Crystal  Symmetry  System  Method  Result  lab value
trigonal PdPtSn₂  P-3m1  -  r²SCAN  orientation-averaged ρλ product 9.989 10⁻¹⁶ Ω m²; basal-plane ρλ 8.133 10⁻¹⁶ Ω m²; (ρλ)_c 18.38 10⁻¹⁶ Ω m²; Hill-averaged Poisson ratio 0.361; longitudinal wave velocity of the polycrystalline aggregate 4.047 km s⁻¹; transverse elastic wave velocity in the polycrystal 1.889 km s⁻¹  -
AgCuAl  P3m1  -  GGA-PBEsol  orientation-averaged ρλ product 9.029 10⁻¹⁶ Ω m²; basal-plane ρλ 8.984 10⁻¹⁶ Ω m²; (ρλ)_c 9.120 10⁻¹⁶ Ω m²; Hill-averaged Poisson ratio 0.353; longitudinal wave velocity of the polycrystalline aggregate 4.789 km s⁻¹; transverse elastic wave velocity in the polycrystal 2.283 km s⁻¹  -
hexagonal HfZrN₂  P-6m2  -  GGA-PBEsol  orientation-averaged ρλ product 13.31 10⁻¹⁶ Ω m²; basal-plane ρλ 27.78 10⁻¹⁶ Ω m²; (ρλ)_c 6.519 10⁻¹⁶ Ω m²; Hill-averaged Poisson ratio 0.249; longitudinal wave velocity of the polycrystalline aggregate 6.779 km s⁻¹; transverse elastic wave velocity in the polycrystal 3.919 km s⁻¹  -
trigonal Ti₂CuAl  P3m1  -  GGA-PBEsol  orientation-averaged ρλ product 18.88 10⁻¹⁶ Ω m²; basal-plane ρλ 14.26 10⁻¹⁶ Ω m²; (ρλ)_c 53.55 10⁻¹⁶ Ω m²; Hill-averaged Poisson ratio 0.305; longitudinal wave velocity of the polycrystalline aggregate 6.076 km s⁻¹; transverse elastic wave velocity in the polycrystal 3.218 km s⁻¹  -
tetragonal TiHfCN  P4/mmm  -  GGA-PBEsol  orientation-averaged ρλ product 10.14 10⁻¹⁶ Ω m²; basal-plane ρλ 10.41 10⁻¹⁶ Ω m²; (ρλ)_c 9.632 10⁻¹⁶ Ω m²; Hill-averaged Poisson ratio 0.208; longitudinal wave velocity of the polycrystalline aggregate 7.419 km s⁻¹; transverse elastic wave velocity in the polycrystal 4.506 km s⁻¹  TiHfCN (alloy, Fm-3m): Poisson's ratio 0.21 (sound velocity)
tetragonal HfNbC₂  P4/mmm  -  GGA-PBEsol  orientation-averaged ρλ product 9.954 10⁻¹⁶ Ω m²; basal-plane ρλ 10.50 10⁻¹⁶ Ω m²; (ρλ)_c 9.011 10⁻¹⁶ Ω m²; Hill-averaged Poisson ratio 0.202; longitudinal wave velocity of the polycrystalline aggregate 7.318 km s⁻¹; transverse elastic wave velocity in the polycrystal 4.474 km s⁻¹  -
tetragonal MoRuRhAl  P4mm  -  GGA-PBEsol  orientation-averaged ρλ product 7.861 10⁻¹⁶ Ω m²; basal-plane ρλ 7.306 10⁻¹⁶ Ω m²; (ρλ)_c 9.269 10⁻¹⁶ Ω m²; Hill-averaged Poisson ratio 0.285; longitudinal wave velocity of the polycrystalline aggregate 6.551 km s⁻¹; transverse elastic wave velocity in the polycrystal 3.591 km s⁻¹  -
Mo2CAl  P-6m2  -  GGA-PBEsol  orientation-averaged ρλ product 11.15 10⁻¹⁶ Ω m²; basal-plane ρλ 8.480 10⁻¹⁶ Ω m²; (ρλ)_c 30.22 10⁻¹⁶ Ω m²; Hill-averaged Poisson ratio 0.260; longitudinal wave velocity of the polycrystalline aggregate 7.302 km s⁻¹; transverse elastic wave velocity in the polycrystal 4.159 km s⁻¹  -
tetragonal ZrRuN  P4/nmm  on the lattice of ZrWN  GGA-PBEsol  orientation-averaged ρλ product 9.523 10⁻¹⁶ Ω m²; basal-plane ρλ 6.773 10⁻¹⁶ Ω m²; (ρλ)_c 50.68 10⁻¹⁶ Ω m²  -
NiAgRu2  P4/mmm  -  GGA-PBEsol  orientation-averaged ρλ product 5.440 10⁻¹⁶ Ω m²; basal-plane ρλ 4.855 10⁻¹⁶ Ω m²; (ρλ)_c 7.170 10⁻¹⁶ Ω m²; Hill-averaged Poisson ratio 0.339; longitudinal wave velocity of the polycrystalline aggregate 5.593 km s⁻¹; transverse elastic wave velocity in the polycrystal 2.758 km s⁻¹  -
trigonal HfZrCAs  P3m1  -  GGA-PBEsol  orientation-averaged ρλ product 13.90 10⁻¹⁶ Ω m²; basal-plane ρλ 10.95 10⁻¹⁶ Ω m²; (ρλ)_c 30.21 10⁻¹⁶ Ω m²; Hill-averaged Poisson ratio 0.369; longitudinal wave velocity of the polycrystalline aggregate 4.982 km s⁻¹; transverse elastic wave velocity in the polycrystal 2.270 km s⁻¹  -
TiRhCuAl  P4mm  -  GGA-PBEsol  orientation-averaged ρλ product 10.61 10⁻¹⁶ Ω m²; basal-plane ρλ 9.869 10⁻¹⁶ Ω m²; (ρλ)_c 12.47 10⁻¹⁶ Ω m²; Hill-averaged Poisson ratio 0.318; longitudinal wave velocity of the polycrystalline aggregate 5.985 km s⁻¹; transverse elastic wave velocity in the polycrystal 3.093 km s⁻¹  -
TaNbMo2  P4/mmm  -  GGA-PBEsol  orientation-averaged ρλ product 6.618 10⁻¹⁶ Ω m²; basal-plane ρλ 6.584 10⁻¹⁶ Ω m²; (ρλ)_c 6.689 10⁻¹⁶ Ω m²; Hill-averaged Poisson ratio 0.334; longitudinal wave velocity of the polycrystalline aggregate 5.514 km s⁻¹; transverse elastic wave velocity in the polycrystal 2.754 km s⁻¹  -
tetragonal Ti₂RuAl  P4/mmm  on the lattice of Ti2RuCu  GGA-PBEsol  orientation-averaged ρλ product 10.45 10⁻¹⁶ Ω m²; basal-plane ρλ 8.868 10⁻¹⁶ Ω m²; (ρλ)_c 16.26 10⁻¹⁶ Ω m²; Hill-averaged Poisson ratio 0.345; longitudinal wave velocity of the polycrystalline aggregate 6.737 km s⁻¹; transverse elastic wave velocity in the polycrystal 3.275 km s⁻¹  -
tetragonal TaNbRu₂  P4/mmm  -  GGA-PBEsol  orientation-averaged ρλ product 7.594 10⁻¹⁶ Ω m²; basal-plane ρλ 7.774 10⁻¹⁶ Ω m²; (ρλ)_c 7.259 10⁻¹⁶ Ω m²; Hill-averaged Poisson ratio 0.345; longitudinal wave velocity of the polycrystalline aggregate 5.412 km s⁻¹; transverse elastic wave velocity in the polycrystal 2.635 km s⁻¹  -
tetragonal TaRhRu₂  P4/mmm  -  GGA-PBEsol  orientation-averaged ρλ product 5.807 10⁻¹⁶ Ω m²; basal-plane ρλ 5.788 10⁻¹⁶ Ω m²; (ρλ)_c 5.846 10⁻¹⁶ Ω m²; Hill-averaged Poisson ratio 0.284; longitudinal wave velocity of the polycrystalline aggregate 5.977 km s⁻¹; transverse elastic wave velocity in the polycrystal 3.282 km s⁻¹  -
tetragonal MoCo₂Al  P4/mmm  -  GGA-PBEsol  orientation-averaged ρλ product 12.73 10⁻¹⁶ Ω m²; basal-plane ρλ 12.24 10⁻¹⁶ Ω m²; (ρλ)_c 13.85 10⁻¹⁶ Ω m²; Hill-averaged Poisson ratio 0.246; longitudinal wave velocity of the polycrystalline aggregate 7.131 km s⁻¹; transverse elastic wave velocity in the polycrystal 4.137 km s⁻¹  -
trigonal HfMoN  P3m1  -  GGA-PBEsol  orientation-averaged ρλ product 14.27 10⁻¹⁶ Ω m²; basal-plane ρλ 14.20 10⁻¹⁶ Ω m²; (ρλ)_c 14.41 10⁻¹⁶ Ω m²; Hill-averaged Poisson ratio 0.273; longitudinal wave velocity of the polycrystalline aggregate 5.880 km s⁻¹; transverse elastic wave velocity in the polycrystal 3.287 km s⁻¹  -
rhombohedral HfNbSi₂  R-3m  -  GGA-PBEsol  orientation-averaged ρλ product 13.33 10⁻¹⁶ Ω m²; basal-plane ρλ 11.88 10⁻¹⁶ Ω m²; (ρλ)_c 17.66 10⁻¹⁶ Ω m²; Hill-averaged Poisson ratio 0.322; longitudinal wave velocity of the polycrystalline aggregate 5.308 km s⁻¹; transverse elastic wave velocity in the polycrystal 2.721 km s⁻¹  -
trigonal WTaCSi  P3m1  -  GGA-PBEsol  orientation-averaged ρλ product 11.80 10⁻¹⁶ Ω m²; basal-plane ρλ 11.96 10⁻¹⁶ Ω m²; (ρλ)_c 11.50 10⁻¹⁶ Ω m²; Hill-averaged Poisson ratio 0.303; longitudinal wave velocity of the polycrystalline aggregate 5.713 km s⁻¹; transverse elastic wave velocity in the polycrystal 3.036 km s⁻¹  -
trigonal WMoC  P3m1  -  GGA-PBEsol  orientation-averaged ρλ product 7.710 10⁻¹⁶ Ω m²; basal-plane ρλ 8.801 10⁻¹⁶ Ω m²; (ρλ)_c 6.178 10⁻¹⁶ Ω m²; Hill-averaged Poisson ratio 0.277; longitudinal wave velocity of the polycrystalline aggregate 6.376 km s⁻¹; transverse elastic wave velocity in the polycrystal 3.542 km s⁻¹  -
hexagonal niobium diboride  -  -  r²SCAN  orientation-averaged ρλ product 6.035 10⁻¹⁶ Ω m²; basal-plane ρλ 6.124 10⁻¹⁶ Ω m²; (ρλ)_c 5.864 10⁻¹⁶ Ω m²; Hill-averaged Poisson ratio 0.211; longitudinal wave velocity of the polycrystalline aggregate 9.182 km s⁻¹; transverse elastic wave velocity in the polycrystal 5.558 km s⁻¹  -
WMo2Pt  P4/mmm  -  GGA-PBEsol  orientation-averaged ρλ product 5.686 10⁻¹⁶ Ω m²; basal-plane ρλ 5.918 10⁻¹⁶ Ω m²; (ρλ)_c 5.273 10⁻¹⁶ Ω m²; Hill-averaged Poisson ratio 0.309; longitudinal wave velocity of the polycrystalline aggregate 5.509 km s⁻¹; transverse elastic wave velocity in the polycrystal 2.894 km s⁻¹  -
tetragonal NiRhAl₂  P4/mmm  -  r²SCAN  orientation-averaged ρλ product 11.15 10⁻¹⁶ Ω m²; basal-plane ρλ 11.59 10⁻¹⁶ Ω m²; (ρλ)_c 10.38 10⁻¹⁶ Ω m²; Hill-averaged Poisson ratio 0.298; longitudinal wave velocity of the polycrystalline aggregate 6.629 km s⁻¹; transverse elastic wave velocity in the polycrystal 3.557 km s⁻¹  -